{"formula": "Cd3HgS2Se2", "sg": "Pmm2", "case": "As substituting for Se (next to 2 Cd and 2 Hg), 1 in 8", "xc": "PET-MAD-S 1.6 (machine-learned potential)", "substitution energy [eV]": 1.47}
{"formula": "AlN", "sg": "F-43m, no. 216", "case": "(110) surface plane, 9.3 Å thick film", "xc": "SevenNet-0 (machine-learned potential)", "surface energy [J/m2]": 2.16}
{"formula": "HgS", "sg": "P63mc, no. 186", "case": "(10-10) surface plane, 3.6 Å thick film", "xc": "revTPSS", "electron affinity [eV]": 4.10}
{"formula": "cubic Mg2Si", "xc": "HSE06", "calculated smallest direct gap [eV]": 2.581, "experiment": "smallest direct gap = 2.17 eV (roughly, at 77 K, by reflectivity)"}
{"formula": "α-BMo", "case": "(110) surface plane, 6.6 Å thick film", "xc": "PBEsol", "mean distance to the nearest neighbour [Å]": 1.999, "distance between the film's outermost nuclei [Å]": 5.348, "shortest distance between two atoms [Å]": 1.763}
{"formula": "β-N4Si3", "case": "neutral hydrogen at an interstitial site (H_i), 28-atom cell, N-rich growth conditions", "xc": "PBEsol", "remark": "doubtful: it includes the strain energy of another functional's geometry", "defect formation energy [eV]": 3.23}
{"formula": "monoclinic AlGaO3", "sg": "C2/m, no. 12", "case": "(001) surface plane, 5.6 Å thick film", "xc": "PBE", "electron affinity [eV]": 4.54}
{"formula": "GaNi3Zn2", "sg": "P4/mmm, no. 123", "case": "(110) surface plane, 3.9 Å thick film", "xc": "r2SCAN", "remark": "doubtful: it includes the strain energy of another functional's geometry", "surface energy [J/m2]": 1.66}
{"formula": "GeNb2Se", "sg": "Imm2, no. 44", "xc": "PBE", "density of states within about 0.4 eV of the Fermi level [states/eV per atom]": 0.317}
{"formula": "CoCu", "sg": "P-6m2, no. 187", "case": "(11-20) surface plane, 4.9 Å thick film", "xc": "PBE", "net moment [μB/atom]": 0.84}
{"formula": "monoclinic LaO4Ta", "sg": "P21/c, no. 14", "case": "(001) surface plane, 7.6 Å thick film", "xc": "PET-OMat-S (machine-learned potential)", "surface energy [J/m2]": 0.77}
{"formula": "Fe", "sg": "Fm-3m, no. 225", "case": "(001) surface plane, 6.8 Å thick film", "xc": "PBEsol", "mean distance to the nearest neighbour [Å]": 2.419, "distance between the film's outermost nuclei [Å]": 5.779, "shortest distance between two atoms [Å]": 2.419}
{"formula": "cinnabar CdTe", "xc": "PBEsol", "lattice constant a [Å]": 4.523, "lattice constant c [Å]": 10.26, "density [g/cm³]": 6.576, "mean distance to the nearest neighbour [Å]": 2.833, "shortest distance between two atoms [Å]": 2.833, "experiment": "CdTe (cubic, F-43m): density = 5.85 g/cm³"}
{"formula": "Br2Ca2CuO2", "case": "bromine-site sulfur (S_Br) in a sheet, 1 out of 8", "xc": "PBEsol", "density of states within about 0.4 eV of the Fermi level [states/eV per atom]": 0.173}
{"formula": "MnS", "case": "slab cut parallel to the (001) plane, thickness t ≈ 12 Å", "xc": "PBEsol", "remark": "not the ground state", "lattice constant a [Å]": 3.500, "mean distance to the nearest neighbour [Å]": 2.437, "height between the outermost atoms [Å]": 10.04}
{"formula": "BiIn", "sg": "P63/mmc, no. 194", "case": "(10-10) surface plane, 3.6 Å thick film", "xc": "LDA", "remark": "doubtful", "density of states within about 0.2 eV of the Fermi level [states/eV per atom]": 0.513}